Within r²SCAN, WO3 (space group P4/nmm) is found to have a lattice parameter a of 5.327 angstrom, a unit-cell parameter c of 3.949 angstrom, a D_calc of 6.871 g/cm^3, a nearest-neighbor distance averaged over all atoms of 1.829 angstrom and an average bond length from W to its 5 closest atoms of 1.872 angstrom. Experimentally, it has a = 5.303, c = 3.935 Å (diffraction). Experimentally, WO3 (P21/c) has a density of 7.16 g/cm³.
Within PBEsol, trigonal InGa5P3As3 (space group P3m1, No. 156) is found to have a lattice parameter a of 3.956 angstrom and a unit-cell parameter c of 19.65 angstrom.
Within rVV10, Ti substituting for V (site 1 of 2) in VSb2Se4 (space group P-1) (1 in 4) is found to have a lattice parameter a of 3.983 angstrom, a unit-cell parameter b of 6.935 angstrom, a unit-cell parameter c of 14.35 angstrom, an avg. dopant–NN distance (6 neighbors) of 2.683 angstrom and a relative change in mean atomic volume of 0.452 %.
An Y-for-Ba substitution (18-fold site) in hexagonal Ba3Ga5 (space group P63/mmc, No. 194) (1 in 12) was studied in r²SCAN, where its lattice parameter a equals 5.948 angstrom, its unit-cell parameter c equals 14.36 angstrom, its avg. dopant–NN distance (18 neighbors) equals 3.993 angstrom and its relative change in mean atomic volume equals -0.111 %.
Within r²SCAN, Cl substituting for N in rock-salt YN (space group Fm-3m) (1 in 16) is found to have a lattice parameter a of 4.931 angstrom, an avg. dopant–NN distance (6 neighbors) of 2.647 angstrom and a relative change in mean atomic volume of 2.150 %.
Within r²SCAN, a Mg-for-Ca substitution in monoclinic CaTeO4 (space group P2/c, No. 13) (1 in 8) is found to have a lattice parameter a of 5.133 angstrom, a unit-cell parameter b of 5.792 angstrom, a unit-cell parameter c of 5.215 angstrom, an avg. dopant–NN distance (6 neighbors) of 2.193 angstrom and a relative change in mean atomic volume of -2.040 %.
Within r²SCAN, tetragonal Y5InAl4 (space group P4/mmm, No. 123) is found to have a lattice parameter a of 3.607 angstrom, a unit-cell parameter c of 18.42 angstrom, a D_calc of 4.623 g/cm^3, a nearest-neighbor distance averaged over all atoms of 3.134 angstrom and a shortest interatomic distance of 3.114 angstrom.
W2OF8 (space group C2/m) was studied in r2SCAN+rVV10, where its lattice parameter a equals 5.881 angstrom, its unit-cell parameter b equals 8.685 angstrom and its unit-cell parameter c equals 6.520 angstrom.
Pd substituting for Ni in half-Heusler NiMnSb (space group F-43m) (1 in 8) was studied in PBEsol, where its lattice parameter a equals 5.859 angstrom, its avg. dopant–NN distance (8 neighbors) equals 2.614 angstrom and its relative change in mean atomic volume equals 2.032 %.
Within r²SCAN, trigonal Pb5SnS5Se (space group P3m1, No. 156) is found to have a lattice parameter a of 4.229 angstrom and a unit-cell parameter c of 20.78 angstrom.
monoclinic MoVTe4 (space group Cm, No. 8) was studied in r2SCAN+D3(BJ), where its lattice parameter a equals 14.18 angstrom, its unit-cell parameter b equals 3.492 angstrom, its unit-cell parameter c equals 6.384 angstrom, its D_calc equals 7.400 g/cm^3, its nearest-neighbor distance averaged over all atoms equals 2.690 angstrom and its lattice parameter β (conventional cell) equals 111.0 degrees.
P substituting for S in TiS2 (space group I41/amd) (1 in 32) was studied in PBEsol, where its lattice parameter a equals 6.781 angstrom, its unit-cell parameter c equals 9.652 angstrom, its avg. dopant–NN distance (3 neighbors) equals 2.445 angstrom and its relative change in mean atomic volume equals -0.047 %.
An In-for-Sn substitution (site 2 of 2) in monoclinic SrCa3Sn4O12 (space group Pm, No. 6) (1 in 8) was studied in r²SCAN, where its lattice parameter a equals 5.582 angstrom, its unit-cell parameter b equals 7.969 angstrom, its unit-cell parameter c equals 5.722 angstrom, its avg. dopant–NN distance (6 neighbors) equals 2.139 angstrom and its relative change in mean atomic volume equals 0.910 %.
Within r²SCAN, orthorhombic Cd4ZnS4Te (space group Imm2, No. 44) is found to have a lattice parameter a of 4.184 angstrom, a unit-cell parameter b of 4.185 angstrom and a unit-cell parameter c of 29.52 angstrom.
A Si-for-Ge substitution (site 1 of 2) in orthorhombic UCo2Ge2 (space group Cmmm, No. 65) (1 in 12) was studied in PBEsol, where its lattice parameter a equals 5.628 angstrom, its unit-cell parameter b equals 5.627 angstrom, its unit-cell parameter c equals 9.498 angstrom, its avg. dopant–NN distance (5 neighbors) equals 2.260 angstrom and its relative change in mean atomic volume equals -0.644 %.
A Sb-for-vanadium substitution in tetragonal VMoO5 (space group P4/n, No. 85) (1 in 4) was studied in r2SCAN+rVV10, where its lattice parameter a equals 6.724 angstrom and its relative change in mean atomic volume equals 6.847 %.
Within HSE06, LaCsSTe (space group R3m) is found to have a lattice parameter a of 4.519 angstrom, a unit-cell parameter c of 25.58 angstrom, a D_calc of 4.751 g/cm^3, a nearest-neighbor distance averaged over all atoms of 3.195 angstrom and an average bond length from S to its 3 closest atoms of 2.946 angstrom.
Within r²SCAN, a Ge-for-Ga substitution in monoclinic GaAl3N4 (space group P21, No. 4) (1 in 4) is found to have a lattice parameter a of 5.435 angstrom, a unit-cell parameter b of 5.066 angstrom, a unit-cell parameter c of 6.258 angstrom, an avg. dopant–NN distance (4 neighbors) of 2.001 angstrom and a relative change in mean atomic volume of 1.163 %.
An As-for-Te substitution (site 3 of 6) in orthorhombic MgCd2Zn3Te6 (space group Pmm2, No. 25) (1 in 12) was studied in r²SCAN, where its lattice parameter a equals 4.424 angstrom, its unit-cell parameter b equals 4.424 angstrom, its unit-cell parameter c equals 18.95 angstrom, its avg. dopant–NN distance (4 neighbors) equals 2.439 angstrom and its relative change in mean atomic volume equals -2.056 %.
Within r²SCAN, a Nb-for-Mo substitution in A15 Mo3Pt (1 in 24) is found to have a lattice parameter a of 4.993 angstrom, an avg. dopant–NN distance (14 neighbors) of 2.921 angstrom and a relative change in mean atomic volume of 0.513 %.
A Co-for-Fe substitution in tetragonal FeRh4 (space group I4/mmm, No. 139) (1 in 5) was studied in r²SCAN (remark: not the ground state), where its lattice parameter a equals 2.695 angstrom, its unit-cell parameter c equals 18.57 angstrom, its avg. dopant–NN distance (12 neighbors) equals 2.614 angstrom and its relative change in mean atomic volume equals -0.268 %.
A Se-for-S substitution (next to 2 Mn and 1 Ta) in a sheet of TaMn2S6 (1 in 18) was studied in PBEsol, where its lattice parameter a equals 3.279 angstrom, its unit-cell parameter b equals 16.76 angstrom, its geometric thickness (center to center of the outermost atoms) equals 3.083 angstrom, its avg. dopant–NN distance (3 neighbors) equals 2.505 angstrom and its relative variation of the area per atom equals 0.295 %.
Within HSE06, monoclinic Cd3Ga2HfO8 (space group Cm, No. 8) is found to have a lattice parameter a of 17.98 angstrom, a unit-cell parameter b of 3.354 angstrom and a unit-cell parameter c of 6.009 angstrom.
An Al-for-Zn substitution in tetragonal SrAu2ZnSn (space group I-4m2, No. 119) (1 in 5) was studied in r²SCAN, where its lattice parameter a equals 4.431 angstrom, its unit-cell parameter c equals 11.81 angstrom, its avg. dopant–NN distance (4 neighbors) equals 2.643 angstrom and its relative change in mean atomic volume equals -0.057 %.